First-principles data

Compound, Space group, System, experimental value, Theory, Mean atomic volume [A^3/atom]
SrPtP, P-6m2, -, -, mBEEF, 22.0
ZrGeS3Se, Cmc21, -, -, r2SCAN+D3(BJ), 22.4
LaAuS2O, P21, -, -, r2SCAN, 23.1
ZrSe, P63/mmc, -, -, r2SCAN-L, 20.1
CdHgZn2Te3Se, Cm, -, -, r2SCAN, 30.2
YCuIn, P63/mmc, -, -, AM05, 20.9
CaAg2SeTe, P3m1, -, -, r2SCAN, 25.4
KAgF6, R-3m, -, -, PET-MAD-S 1.6+D3(BJ) (machine-learned potential), 14.4
GaAl3P3Sb, Pmm2, -, -, PBEsol, 22.3
BaNiGe, Pnma, -, "volume 25.03 Å³/atom (293 K, diffraction)", SevenNet-0 (machine-learned potential), 26.4
In4As2NP, Cm, at 1 gigapascals, -, PBEsol, 23.5
Ga2Sb, P63/mmc, -1.2% uniaxial deformation along [0001], -, PBEsol, 21.2
Cs2ZnO2, I4/mmm, -, -, PBEsol, 26.1
AgInGe2O6, R3, -, -, SevenNet-0 (machine-learned potential), 11.1
PbCd4Se5, Imm2, -, -, r2SCAN, 30.8
In6NP4As, P3m1, -, -, GFN1-xTB (tight binding), 25.2